Within HSEsol, CdMg5S6 (P3m1, trigonal) is found to have a calculated band gap of 3.3 eV.
NaSe2Yb (P63/mmc, hexagonal) was studied in ωB97X (remark: 4f levels left out), where its calculated band gap equals 7.3 eV. When NaSe2Yb (R-3m) is measured, the band gap is 1.9 eV (optical absorption).
ordered LiGaS1.5Te0.5 (C2, monoclinic) was studied in PBEsol, where its bulk modulus equals 41 GPa.
Within PET-OMat-S (machine-learned potential), tetragonal strontium tungstate (under uniaxial strain of +1.5% in the [110] direction) is found to have an energy relative to the unstrained cell of 0.772 meV/atom and a uniaxial stress, positive in tension of 1.087 GPa.
RuAg2O2F4 (C2/m) (-1% biaxial strain in the (010) plane) was studied in r²SCAN, where its calculated band gap equals 0.9 eV.
Ag2BaSiZn (Imm2, orthorhombic) was studied in PBEsol (remark: without LO-TO splitting), where its highest zone-center phonon frequency equals 215 cm⁻¹.
Within PET-OMat-S (machine-learned potential), Al3Hf2Ru (P63/mmc, hexagonal) (under uniaxial strain of +3.6% in the [11-20] direction) is found to have a volume of 17 Å³ per atom.
As2Mn6Ni (P-62m, hexagonal) was studied in HSE06, where its calculated band gap equals 0.0 eV.